With DFT-PBEsol, we obtain for Ge3 O16 Sn9 (space group C222) a formation energy of -1.50 eV/atom. Calculations on KBiZr2O6 (space group I-42m) with DFT-PBEsol yield a formation energy of -2.67 eV/atom. With DFT (r2SCAN), we obtain for NiBr2 (space group P-3m1) (started as octahedral (1T)) (remark: doubtful: it includes the strain energy of another functional's geometry) a formation energy of -0.82 eV/atom. In experiments on NiBr2 (P-3m1), the formation enthalpy is -212 kJ/mol (CdI2 type). Calculations on Fe1 Ni2 Ru1 (space group Fm3̄m) with MACE-MPA-0 (machine-learned potential) (remark: not the ground state) yield a formation energy of 0.23 eV/atom. With DFT (LDA), we obtain for CrTiCN (space group P4/mmm) (remark: not the ground state) a formation energy of -0.85 eV/atom. Calculations on Al1 Ga1 N3 Sc1 (space group P3m1) with DFT-PBEsol yield a formation energy of -1.17 eV/atom. Calculations on orthorhombic SrZrO₃ (space group Pnma) with MACE-MPA-0 (machine-learned potential) yield a formation energy of -3.41 eV/atom. Experimentally, it has a formation enthalpy of -1767.3 kJ/mol (298 K). Calculations on Lu1 O4 Ta1 (space group P4̄m2) with RPBE yield a formation energy of -2.91 eV/atom. Calculations on Ag1 H4 Na3 O4 (space group Cm) with RPBE (remark: doubtful: it includes the strain energy of another functional's geometry) yield a formation energy of -0.96 eV/atom. Calculations on Mn2NiNb2O8 (space group C2/c) with PBE+U yield a formation energy of -2.47 eV/atom. Calculations on B4 Co1 Ni2 Ru1 (space group Pm) with SevenNet-l3i5 (machine-learned potential) yield a formation energy of -0.26 eV/atom. Calculations on Sm2Ni3Sn (space group P63/mmc) with DFT-PBE yield a formation energy of -0.44 eV/atom. With DFT (r2SCAN), we obtain for Na6CSe (space group P-6m2) (remark: doubtful: it includes the strain energy of another functional's geometry) a formation energy of 0.04 eV/atom. Calculations on 1T-TaSe₂ (space group P3̄m1) with PET-MAD-S 1.6 (machine-learned potential) (remark: doubtful: it includes the strain energy of another functional's geometry) yield a formation energy of -0.89 eV/atom. Calculations on Br3 Cl1 Li4 (space group Pm3̄m) with MS2 (remark: doubtful: it includes the strain energy of another functional's geometry) yield a formation energy of -1.73 eV/atom. With DFT-PBE, we obtain for Co3Fe2Ni (space group Pmm2) (remark: doubtful: it includes the strain energy of another functional's geometry) a formation energy of 0.03 eV/atom. Calculations on As1 Ge1 P1 Zn1 (space group P3m1) with DFT-PBEsol yield a formation energy of -0.11 eV/atom. With DFT (r2SCAN), we obtain for Ag3Ga4 (space group I4/mmm) a formation energy of 0.07 eV/atom. Calculations on Co2 Ge1 Ni2 Si3 (space group Pm) with DFT (LDA) (remark: doubtful: it includes the strain energy of another functional's geometry) yield a formation energy of -0.55 eV/atom. Calculations on TaSbO5 (space group Pm) with DFT-PBE yield a formation energy of -2.03 eV/atom. With DFT (r2SCAN), we obtain for AlB2-type CaSi₂ (space group P6/mmm) a formation energy of -0.33 eV/atom. Experimentally, CaSi2 (R-3m) has a formation enthalpy of -113 kJ/mol (give or take 0.017, at 298 K, from vapour pressures by Knudsen effusion). Calculations on S4 W1 Zr1 (space group I4̄) with DFT-PBEsol yield a formation energy of -0.73 eV/atom. With PET-OMat-S (machine-learned potential), we obtain for W3Re (space group R-3m) a formation energy of 0.05 eV/atom. With revPBE, we obtain for La1 O6 Ti2 Y1 (space group Fm3̄m) a formation energy of -3.02 eV/atom.